hulsite (Fe3O2(BO3)): theory against experiment

### Volume
| source | value | notes |
|---|---|---|
| DFT-r2SCAN | 9.83 Å³/atom | calculated |
| r2SCAN+U | 10.02 Å³/atom | calculated |
| expt. | 9.95 Å³/atom | diffraction |